Calculated properties

DFT-PBE run on Co2Pd(11-20) surface [P-3m1], t_film = 6.6 Å finished: mean density of states in a window of roughly ±0.2 eV centred on EF = 1.087 states/eV per atom, spin polarization P close to the Fermi level = -66.72 %, maximum atom-resolved spin moment = 1.948 μ_B
DFT-PBEsol run on ordered AlP0.5Sb0.5(11-20) surface [R3m], t_film = 8.2 Å finished: electron affinity (EA) = 4.3 eV
DFT-r2SCAN run on hcp Co(0001) surface, t_film = 14.1 Å finished: surface energy per unit area = 2.3 J m⁻²; vs expt.: Co (β (HCP), P63/mmc): mean surface energy = 2.1 J/m²
HSE06@PBE run on Ga2PAs [P3m1], (11-20) surface, 3.9 Å film finished: calculated minimum direct energy gap = 2.578 eV; vs expt.: GaP0.5As0.5 (alloy, F-43m): smallest direct gap = 2.04 eV (polycrystal, 1e+17 carriers per cm³, 300 K, electroreflectance)
DFT-PBE run on InGaAsSb [R3m] finished: cell volume per atom = 30 Å³ per atom
DFT-r2SCAN run on hcp Mg finished: cell volume per atom = 22 Å³ per atom; vs expt.: volume = 23.24 Å³/atom (diffraction)
PET-OMAD-S (machine-learned potential) run on Pb4SSeTe2 [C2/m] finished: cell volume per atom = 30 Å³ per atom
DFT-PBE run on CoNiAl [P3m1] finished: cell volume per atom = 12 Å³ per atom
revPBE run on Ga6P3SbAs2 [C2] finished: calculated band gap Eg = 0.6 eV
PET-MAD-S 1.6 (machine-learned potential) run on TaSnS2Se2 [Pm], 2D sheet, layer count 1 (remark: doubtful: it includes the strain energy of another functional's geometry) finished: ΔEf = -0.7 eV per atom
DFT-PBE run on ordered Ga0.375Al0.625P0.5Sb0.5 [R3m] finished: lattice parameter a = 4.142 Å, unit cell dimension c = 81.57 Å
PBE+D3(BJ) run on ordered Hf0.25Zr0.75Se2 [P-3m1] finished: lattice parameter a = 7.469 Å, unit cell dimension c = 6.047 Å, ρ_calc = 6.162 g/cc, average nearest-neighbor distance = 2.675 Å, average layer spacing d_avg = 6.047 Å
DFT-PBEsol run on ZnTe(10-10) surface [P6_3mc], t_film = 11.1 Å finished: surface energy per unit area = 0.4 J m⁻²; vs expt.: ZnTe (F-43m): surface energy = 0.56 J/m² ((110) face, fracture energy, fracture experiments)
DFT-PBEsol run on CoNiSi2, (010)-oriented film, approximately 12 Å thick, indexed in the ordered unit cell, with Ir on the outermost Co sites finished: WF = 4.7 eV
MACE-MPA-0+D3(BJ) (machine-learned potential) run on ordered ZnTe0.75S0.25 [P-43m] finished: alloy formation enthalpy from the F-43m parent compounds ZnTe and ZnS = 36.22 meV/atom
HSE03 run on zinc-blende AlP(110) surface [F-43m], t_film = 9.7 Å finished: electron affinity (EA) = 4.5 eV
DFT-r2SCAN run on Rb2PbCl6 [Fm-3m], Zr_Pb, on 1 of 4 sublattice sites finished: lattice parameter a = 10.25 Å, average of the 6 shortest interatomic distances from the doping site = 2.472 Å, relative change in volume per atom = -0.698 %
r2SCAN+D3(BJ) run on In3GaTeSe3 [P3m1], I substituting for Se (site 1 of 3), 1 in 12 finished: lattice parameter a = 4.072 Å, unit cell dimension c = 17.02 Å, average of the 3 shortest interatomic distances from the doping site = 2.864 Å, relative change in volume per atom = 1.887 %
r2SCAN+D3(BJ) run on PtTe [R-3m], 2D sheet, layer count 1 finished: WF = 4.7 eV
mBJ run on Mg2TiSnO6 [R3] finished: hole eff. mass (directional harmonic avg.) = 2.071 mₑ
DFT-PBEsol run on Na2Be2O3 [P21/c] finished: ΔEf = -2.2 eV per atom
PW91 run on wolframite InNbO4(001) surface, t_film = 7.8 Å finished: calculated minimum direct energy gap = 2.371 eV
PBE0 run on TiSnS3Se [P3m1], with +1.6% equibiaxial strain applied parallel to (0001) (remark: doubtful: the cell's symmetry or starting geometry may have kept it from a lower structure) finished: calculated largest energy gap near the Fermi level = 1.427 eV, calculated gap between the highest occupied and lowest unoccupied levels = 1.427 eV
PBE+D3(BJ) run on Ta2PdS6 [C2/m] finished: cell volume per atom = 19 Å³ per atom; vs expt.: volume = 19.25 Å³/atom (diffraction)
PET-OMAD-S (machine-learned potential) run on PtPdSi2(010) surface [Pmn2_1], t_film = 5.6 Å finished: surface energy per unit area = 1.7 J m⁻²
rigid-ion Morse (force field) run on SrNiO2 [Cmcm] (remark: doubtful: it relaxed to a cell whose proportions differ from the given one's by over 8%) finished: cell volume per atom = 15 Å³ per atom; vs expt.: volume = 14.34 Å³/atom (diffraction)
revPBE run on CsCl-type ScAg, Va_Ag×, supercell of 32 atoms finished: mean density of states in a window of roughly ±0.4 eV centred on EF = 1.026 states/eV per atom
DFT (LDA) run on ordered GaTe0.25Se0.375S0.375 [P3m1] (remark: doubtful: the gap is so narrow that the bands may be crossed or inverted) finished: calculated band gap Eg = 0.1 eV
DFT-PBEsol run on LaNiZn [P31m] finished: lattice parameter a = 7.125 Å, unit cell dimension c = 3.888 Å
PET-OMat-S (machine-learned potential) run on CuCrAsBr [R3m] finished: Voigt–Reuss–Hill shear modulus = 17.44 GPa, Young's modulus E in the Hill approximation = 46.91 GPa, elastic constant C11 = 71.07 GPa, elastic constant C12 = 33.82 GPa, elastic constant C13 = 41.15 GPa, elastic constant C33 = 84.59 GPa
DFT-PBEsol run on Ga3NO3(0001) surface [P6_3/m], t_film = 4.7 Å finished: electron affinity (EA) = 4.7 eV
DFT-PBE run on ScAl3N4 [Pm-3m], neutral N vacancy (next to 4 Al and 2 Sc), 32-atom cell (remark: doubtful) finished: total spin moment per cell = 0.462 μ_B, maximum atom-resolved spin moment = 0.037 μ_B